Simulation summary

SrNi2Ga3 [#191]; MS0; computed energy band gap 0.00 eV
Mn3Ir [#223]; SevenNet-0 (machine-learned potential) (remark: not the ground state); E_f -0.03 eV per atom
Nb3Pd [#223]; DFT-PBEsol (remark: doubtful); electron-phonon coupling strength λ 2.179; electron mean free path (EMFP) at 300 K 0.824 nm
LuAgO [#129]; DFT-PBEsol; highest Gamma-point phonon wavenumber of the calculated cell 627.4 cm^-1
V2CuC [#160]; PET-OMAD-S (machine-learned potential) (remark: without LO-TO splitting); highest-frequency Γ mode without LO–TO splitting 755 cm^-1
Ca3AuN [#221], -1.2% uniaxial strain along [001]; MS-PBEl; volume per atom 23.0 Å³/atom [experiment: unstrained Ca3AuN (Pm-3m): volume = 22.42 Å³/atom (diffraction)]
RbLi2As [#225]; vdW-DF3-opt1; E_f -0.44 eV per atom
SrTe3 [#127]; WC; electron effective mass 0.15 m₀
Ag2PbO2 [C2/c], +1.2% biaxial strain in the (010) plane; PET-OMat-S (machine-learned potential); E_strain 1.222 meV per atom; mean in-plane normal stress in the tension-positive convention 0.889 GPa
V2FeW [P4/mmm]; OFR2; volume per atom 12.9 Å³/atom
ordered Mg0.4Zn0.6S0.6Se0.4 [#160]; DFT-PBEsol; E_f -0.96 eV per atom
ordered Ba1.5Sr0.5AuO2Br [#8]; SevenNet-l3i5 (machine-learned potential); incompressibility 40 GPa
RbBiSTe [#160]; DFT-PBEsol; lowest q = 0 optical phonon frequency ν_opt (minus sign if imaginary) 54.62 cm^-1; average electronic part of the relative permittivity 9.841; orientationally averaged refractive index in the long-wavelength limit 3.137
MgLiVO4 [#63]; HSE06+BSE; binding energy Eb of the lowest-energy direct exciton 2.082 eV; optical gap (lowest bright exciton) 3.476 eV; index of refraction at 589 nm (excitons included) 1.973
Y6Al2O [#225]; DFT-PBEsol; volume per atom 23.4 Å³/atom
kesterite Cu2ZnSnSe4 [I-4], +1.5% shear strain between [110] and [001]; DFT-r2SCAN; E_strain 0.609 meV per atom; shear stress component 0.564 GPa